At the GFN1-xTB (tight binding) level, GaAl4BAs6 (P3m1, trigonal) shows a V/N of 21 Å3/atom.
At the PET-OMAD-S (machine-learned potential) level, In3B2As2Sb3 (Cm, monoclinic) (remark: without LO-TO splitting) shows a highest Γ-point phonon frequency of 557 cm-1.
According to r²SCAN, In2AlN3 (P3m1, trigonal) (+1.5% uniaxial strain along [0001]) has a V/N of 14 Å3/atom.
At the rVV10 level, Cs3Au2Cl3IBr (I-4m2, tetragonal) shows a calculated lowest direct bandgap of 0.994 eV.
Experiment gives Na2CdPb (F-43m) a volume of 25.22 Å³/atom (diffraction). At the r²SCAN level, Na2CdPb (Cmcm, orthorhombic) shows a V/N of 29 Å3/atom.
According to r²SCAN, Mg2Cd8S6TeSe3 (Pm, monoclinic) (at 6 GPa) has a V/N of 25 Å3/atom.
According to PBEsol+DMFT, V3S2Te4 (P3m1, trigonal) has a highest long-lived on-site d-electron moment in the paramagnetic (PM) phase of 0.746 μ_B, a maximum equal-time d-shell moment of 2.008 μ_B and a quasiparticle mass enhancement of 1.594.
At the CHGNet 0.3.0 (machine-learned potential) level, Ag2Li2MoO4 (C2/m, monoclinic) (remark: doubtful: it relaxed to a cell whose proportions differ from the given one's by over 8%) shows a lowest ω_opt(Γ) (< 0 if imaginary) of -27.07 cm-1.
At the GGA-PBEsol level, Nb5Ag2 (I4/mmm, tetragonal) (-1.2% biaxial strain in the (110) plane) shows a V/N of 17 Å3/atom.
According to PET-OMat-S (machine-learned potential), scheelite SrWO4 (I41/a, tetragonal) has a V/N of 15 Å3/atom.
At the GW (G₀W₀@r2SCAN) level, LiTaS3 (Pnma, orthorhombic) (+2% biaxial strain in the (010) plane) shows a calculated lowest direct bandgap of 1.814 eV.
At the r2SCAN+D3(BJ) level, C20H16Cl4Cu4As4 (P-1, triclinic) shows a V/N of 13 Å3/atom.
According to optB88-vdW, Ag2MgSiO4 (I-4, tetragonal) has an electron band mass of 0.38 mₑ.
According to LDA, Ga2AlNAs2 (P3m1, trigonal) (remark: doubtful: it includes the strain energy of another functional's geometry) has a formation energy of -0.2 eV per atom.
According to GGA-PBEsol, V6WSi (Pm-3, cubic) has a bulk elastic modulus of 213 GPa.
According to r²SCAN, Ti4C5 (I4/m, tetragonal) has a V/N of 11 Å3/atom.
At the r2SCAN+SOC level, TaNbInC (P-3m1, trigonal) shows a density of states within about 0.2 eV of the Fermi energy of 0.417 states/eV per atom.
At the GGA-PBEsol level, Ti3Ir2NiZn2Si (Amm2, orthorhombic) shows a V/N of 14 Å3/atom.
At the GAM level, Ir3AgCu4 (Cm, monoclinic) shows a density of states within about 0.2 eV of the Fermi energy of 1.089 states/eV per atom.
At the HSE06 level, CaCu2As2 (P4/nmm, tetragonal) shows a calculated band-gap energy of 0.0 eV.
At the HSEsol level, epsilon-Co3N (+1.6% biaxial strain in the (10-10) plane, other dimensions held) shows a calculated band-gap energy of 0.0 eV.
According to optPBE-vdW, V3MnIr4 (Cmmm) (remark: doubtful) has a density of states within about 0.2 eV of the Fermi energy of 0.863 states/eV per atom, a degree of spin polarisation around EF of -13.22 % and a largest atomic spin magnetic moment of 2.326 μ_B.
At the EAM (force field) level, TiPt2Al (P4/mmm) (-1% biaxial strain in the (001) plane) (remark: doubtful: it relaxed to a cell whose proportions differ from the given one's by over 8%) shows a lowest ω_opt(Γ) (< 0 if imaginary) of 61.68 cm-1.
According to r²SCAN, GaCoF6 (R-3, rhombohedral) (remark: doubtful: the average over energy may be far from the value at the Fermi level itself, and can even change the other way) has a density of states within about 0.2 eV of the Fermi energy of 0.647 states/eV per atom.